Q: What does PET-MAD-S 1.6 (machine-learned potential) give for alpha-PbO2-type titanium dioxide (+1% biaxial strain in the (100) plane)?
A: The energy relative to the unstrained structure is 1.692 meV/atom and the mean biaxial stress (tension positive) is 2.699 GPa.

Task: estimate the r2SCAN result for a sheet of SnPtTe4.
Answer: electron affinity (EA) 4.8 eV

Q: What does LDA give for AlSb (aluminum antimonide) (I-4m2, tetragonal) (remark: doubtful: it includes the strain energy of another functional's geometry)?
A: The energy difference ΔE with respect to the zincblende phase is 189.9 meV/atom.

Task: estimate the LAK result for rutile iridium oxide.
Answer: average volume per atom 11 Å³/atom
As measured, it has a volume of 10.68 Å³/atom (diffraction).

Task: estimate the r2SCAN+D3(BJ) result for Ga4 S1 Se1 Te2 (P3m1, trigonal) (remark: doubtful: it includes the strain energy of another functional's geometry).
Answer: formation energy from the elements -0.5 eV per atom

Q: What does PBEsol give for Ag1 Mo1 (Cmmm, orthorhombic)?
A: The average volume per atom is 16 Å³/atom.

Task: estimate the PBEsol result for Mg1 O4 Y2 (I4/mmm, tetragonal).
Answer: lowest Γ-point phonon frequency excluding acoustic modes (imaginary reported as negative) -109.1 cm-1

Task: estimate the PBE result for Cd2ZnCl6 (P-3m1).
Answer: theoretical VBM–CBM gap 3.7 eV

Task: estimate the PBE result for Nb1 O4 Ti1 (P-4m2, tetragonal).
Answer: formation energy from the elements -2.6 eV per atom

Task: estimate the WC result for Cr1 Te3 Zn2 (Imm2, orthorhombic) (at 6 GPa).
Answer: theoretical VBM–CBM gap 0.0 eV

Task: estimate the PBE result for C6 Hf1 Ta5 (C2/m, monoclinic).
Answer: a 16.53 Å, lattice parameter b 3.185 Å, unit cell dimension c 5.510 Å, ρ_calc 14.03 g/cm3, average nearest-neighbour interatomic distance 2.239 Å and β angle of the conventional unit cell 109.5 °

Task: estimate the MACE-MPA-0 (machine-learned potential) result for hexagonal vanadium disilicide.
Answer: formation energy from the elements -0.5 eV per atom
In experiments on it, the formation enthalpy is -112 kJ/mol (give or take 0.021, by high-temperature calorimetry).

Q: What does MACE-MPA-0 (machine-learned potential) give for Fe1 Ni1 Pd1 Pt1 (Pmmm, orthorhombic) (+1% uniaxial strain along [010])?
A: The energy relative to the unstrained structure is 0.691 meV/atom and the uniaxial stress (tension positive) is 1.640 GPa.

Q: What does PET-MAD-S 1.6 (machine-learned potential) give for C1 Hf3 N5 Zr3 (Cm, monoclinic) (+1% uniaxial strain along [100])?
A: The average volume per atom is 12 Å³/atom.

Task: estimate the PBEsol result for Mn3 Sn1 (I4/mmm, tetragonal) (+2.4% biaxial strain in the (001) plane).
Answer: average volume per atom 14 Å³/atom
As measured, unstrained Mn3 Sn1 (P63/mmc) has a volume of 15.77 Å³/atom (diffraction).

Q: What does rev-vdW-DF2 give for SnC (tin carbide) (P63/mmc, hexagonal)?
A: The ρ_calc is 5.198 g/cm3, the average nearest-neighbour interatomic distance is 2.080 Å, the a is 3.602 Å, the unit cell dimension c is 7.433 Å and the ⟨d_NN⟩ (Sn site, 3-fold coordination) is 2.080 Å.

Q: What does PBE give for Fe3 Mn1 (P2/m, monoclinic)?
A: The average volume per atom is 11 Å³/atom.

Task: estimate the SevenNet-0+D3(BJ) (machine-learned potential) result for Mg1 O8 Sc4 Zn1 (F-43m, cubic).
Answer: bulk modulus 146 GPa

Task: estimate the LDA result for B1 N2 Sb1 (P-3m1, trigonal) (remark: doubtful).
Answer: CBM effective mass 0.88 m_e

Task: estimate the GFN1-xTB (tight binding) result for Mo6 Pb1 S4 Se4 (P-1, triclinic).
Answer: lowest Γ-point phonon frequency excluding acoustic modes (imaginary reported as negative) 65.20 cm-1

Task: estimate the PBE result for BaSrTi2O6 (BST50) (Fm-3m, cubic) (+1.5% biaxial strain in the (001) plane).
Answer: energy relative to the unstrained structure 5.253 meV/atom and mean biaxial stress (tension positive) 4.569 GPa

Task: estimate the SevenNet-0 (machine-learned potential) result for Al2 Pd2 Sm1 (I4/mmm, tetragonal) (remark: doubtful: it relaxed to a cell whose proportions differ from the given one's by over 8%).
Answer: bulk modulus 116 GPa

Q: What does PBEsol give for Bi2 Fe1 Mn1 O6 (R3, rhombohedral)?
A: The average volume per atom is 12 Å³/atom.

Q: What does PET-OMAD-S (machine-learned potential) give for Co1 Ga5 Ti1 (P4/mmm, tetragonal)?
A: The average volume per atom is 15 Å³/atom.

Task: estimate the revPBE result for Sr2Ta2O7 (strontium pyrotantalate) (Fd-3m, cubic) (on the lattice of Ca2Ta2O7).
Answer: directionally averaged hole effective mass (harmonic mean) 1.299 m_e

Task: estimate the PBEsol+D3 result for Al4 S1 Se3 (P3m1, trigonal) (on the lattice of Ga4Se3S).
Answer: directionally averaged hole effective mass (harmonic mean) 0.427 m_e

Q: What does HSEsol give for Ba3 O9 Ru2 Sn1 (Cmmm, orthorhombic)?
A: The theoretical VBM–CBM gap is 0.0 eV.

Task: estimate the PBE+D3(BJ) result for I1 P1 W1 (P-6m2, hexagonal) (at 1 GPa).
Answer: a 3.318 Å, unit cell dimension c 12.15 Å, ρ_calc 9.800 g/cm3, average nearest-neighbour interatomic distance 2.612 Å and ⟨d_NN⟩ (I site, 3-fold coordination) 2.790 Å

Task: estimate the PBE result for C5 Ti8 (R-3m, rhombohedral) (-0.75% biaxial strain in the (0001) plane).
Answer: a 6.088 Å, unit cell dimension c 14.94 Å, ρ_calc 4.603 g/cm3, average nearest-neighbour interatomic distance 2.109 Å, shortest Ti–neighbor distance in the first coordination shell 2.100 Å and distance from titanium to the furthest atom in its first coordination sphere 2.155 Å
Experiment gives unstrained C5 Ti8 (trigonal ordered, R-3m) a = 6.115, c = 14.9 Å.

Q: What does PBEsol+U give for Hf1 Se8 Ti2 Zr1 (Pm, monoclinic)?
A: The theoretical VBM–CBM gap is 0.5 eV.

Q: What does HSE06@PBE give for CsSrCl3 (Cmcm) (+0.75% biaxial strain in the (100) plane)?
A: The theoretical smallest direct gap is 6.768 eV.

Task: estimate the PBEsol result for Al2 N1 P1 (P3m1, trigonal) (remark: without LO-TO splitting).
Answer: ω_max(Γ) 641 cm-1